Computed values

[PBEsol0] 10H-zinc(II) sulfide, P = 1.5 GPa: calculated band gap = 3.89 eV; vs expt.: ZnS (phase not stated) at ambient pressure: band gap = 3.6 eV (bulk)
[HSE06@PBE] Ga7AlN8 (Cm): calculated band gap = 3.22 eV
[DFT (PBE)] WS2, sheet: calculated band gap = 1.95 eV
[WC] Ti3Ga (P63/mmc), lattice parameters set to Ti3Sn values: calculated band gap = 0.00 eV
[PBE0@PBE] AgBiS2 (R-3m): calculated band gap = 1.77 eV; vs expt.: AgBiS2 (alloy, Fm-3m): band gap = 0.98 eV (295 K, UV-Vis-NIR absorption)
[DFT (PBEsol)] WVSSe3, freestanding sheet: calculated band gap = 0.00 eV
[RPBE] PZT 50/50 (Pb2ZrTiO6) (Pmm2): calculated band gap = 2.34 eV
[DFT (r2SCAN)] Ti3Al5 (Pmmm), uniaxial strain ∥ [100]: +2%: calculated band gap = 0.00 eV